Calculated properties

According to r²SCAN, Tl2PtBr5Cl (I4mm) has a calculated band-gap energy of 1.36 eV.

At the PBEsol level, KLi₂As (R3̄m, rhombohedral) shows a formation energy of -0.58 eV per atom.

According to SevenNet-0 (machine-learned potential), ZrPt₂Zn (P4/mmm, tetragonal) has a formation energy of -0.85 eV per atom.

According to HSE06, ordered Mg₀.₅Zn₀.₅O (P6̄m2, hexagonal) (at 4 GPa) has a calculated lowest direct bandgap of 3.755 eV. As measured, Mg0.5Zn0.5O (alloy, P63mc) has a band gap of 4.5 eV (film).

According to PBEsol, HfPdZn4 (P6/mmm) has an average DOS within approximately ±0.2 eV of the Fermi level of 0.281 states/eV per atom, a G_VRH of 59.63 GPa, an E_Hill of 155.7 GPa, a C11 of 233.3 GPa, a C12 of 82.93 GPa and a C13 of 88.79 GPa.

At the PBEsol level, Sc₂BiSbO₈ (Immm, orthorhombic) shows a shear sound speed (polycrystalline) of 3.630 km/s and a Debye characteristic temperature from elastic data of 522.0 K.

At the PBEsol level, WRu₂Cu (P4/mmm, tetragonal) (on the lattice of WPt2Cu) shows a (ρλ)_c of 8.064 10⁻¹⁶ Ω m².

According to BEEF-vdW, Ir5Ni (P4/mmm) (-1% biaxial strain in the (110) plane) has an average DOS within approximately ±0.2 eV of the Fermi level of 1.109 states/eV per atom, an energy relative to the unstrained structure of 4.850 meV per atom and a mean in-plane stress (negative in compression) of -5.479 GPa.